{"compound": "Y2GaInN4 (11-20) surface", "space_group": "R-3m, no. 166", "system": "t_film = 8.4 Å", "method": "revPBE", "ionisation energy [eV]": 3.39}
{"compound": "MgZnO2", "space_group": "P3m1", "system": "(11-20) surface, 6.6 Å film", "method": "PBE", "ionisation energy [eV]": 5.72}
{"compound": "Sn2SSe", "space_group": "Amm2, no. 38", "system": "sheet, 1 monolayer", "method": "rev-vdW-DF2", "remark": "doubtful", "ionisation energy [eV]": 4.44}
{"compound": "ZnTe", "system": "(10-10) film, about 7 Å thick, with Se for the outermost Te", "method": "PBEsol", "ionisation energy [eV]": 5.71}
{"compound": "Sb4SSeTe4", "space_group": "Pm, no. 6", "system": "sheet, 1 monolayer", "method": "PBE+D3(BJ)", "remark": "doubtful", "ionisation energy [eV]": 5.55}
{"compound": "InAlP2 (1 0 0) surface", "space_group": "P-4m2, no. 115", "system": "t_film = 18.0 Å", "method": "HSE06@PBE", "ionisation energy [eV]": 5.73}
{"compound": "SnPt4Se10", "space_group": "C2/m, no. 12", "system": "sheet, 1 monolayer", "method": "LDA", "ionisation energy [eV]": 5.71}
{"compound": "CdZnCl4", "space_group": "P2/m, no. 10", "system": "sheet, 1 monolayer", "method": "LDA", "ionisation energy [eV]": 8.13}
{"compound": "CdHgSSe (11-20) surface", "space_group": "R3m, no. 160", "system": "t_film = 6.5 Å", "method": "PBE+D3", "ionisation energy [eV]": 5.39}
{"compound": "rutile SnO2 (1 0 0) surface", "system": "t_film = 12.1 Å", "method": "PBEsol", "ionisation energy [eV]": 7.99, "experiment": "SnO2 (rutile, P42/mnm): ionisation energy 8.5 eV"}
{"compound": "Sb2SSeTe", "system": "sheet", "method": "PBEsol", "remark": "doubtful", "ionisation energy [eV]": 5.14}
{"compound": "PbTiCl6", "space_group": "R3, no. 146", "system": "sheet, 1 monolayer", "method": "LDA", "remark": "doubtful", "ionisation energy [eV]": 7.72}
{"compound": "wurtzite AlAs", "space_group": "P63mc", "system": "(10-10) surface, 17.4 Å film", "method": "HSE03", "ionisation energy [eV]": 5.67, "experiment": "AlAs (F-43m): ionisation energy 6 eV"}
{"compound": "orthorhombic GeSe", "system": "sheet, 3 layers thick", "method": "LDA", "ionisation energy [eV]": 4.93, "experiment": "GeSe (orthorhombic layered, Pnma): ionisation energy 5.48 eV (XPS)"}
{"compound": "stishovite (SiO2)", "space_group": "P4_2/mnm, no. 136", "system": "(0 0 1) facet, t_film = 5.4 Å", "method": "HSE06@PBE", "ionisation energy [eV]": 9.35, "experiment": "SiO2 (amorphous): ionisation energy 9.4 eV"}
{"compound": "2H-WTe2", "space_group": "P63/mmc", "system": "sheet, 4 layers", "method": "rev-vdW-DF2", "ionisation energy [eV]": 4.84}
{"compound": "Sr2ZrTiO6 (1 0 0) surface", "space_group": "I4/m, no. 87", "system": "t_film = 11.2 Å", "method": "PBE", "ionisation energy [eV]": 6.09}
{"compound": "AlN (10-10) surface", "system": "t_film = 10.8 Å", "method": "r2SCAN+rVV10", "ionisation energy [eV]": 5.91, "experiment": "AlN (P63mc): ionisation energy 9.5 eV (air-exposed epitaxial film, unchanged after sputter and anneal, synchrotron ARUPS)"}
{"compound": "W3S4Se2", "space_group": "Cm", "system": "sheet, 1 layer", "method": "r2SCAN+rVV10", "remark": "doubtful", "ionisation energy [eV]": 5.93}
{"compound": "zinc-blende SiGe", "space_group": "F-43m", "system": "(110) surface, 7.9 Å film, hydrogen-capped", "method": "r2SCAN", "ionisation energy [eV]": 4.74}
{"compound": "Cr2I2ClBr3", "system": "sheet", "method": "HSE06", "remark": "doubtful", "ionisation energy [eV]": 7.21}
{"compound": "HfSSe", "space_group": "C2/m", "system": "sheet, 1 layer", "method": "r2SCAN+rVV10", "ionisation energy [eV]": 6.19}
{"compound": "In2SeS", "space_group": "R3m, no. 160", "system": "sheet, 4 layers thick", "method": "PBE+D3", "remark": "doubtful", "ionisation energy [eV]": 5.93}
{"compound": "YSc2N3 (1 1 0) surface", "space_group": "I4/mmm, no. 139", "system": "t_film = 6.9 Å", "method": "PBE", "ionisation energy [eV]": 3.13}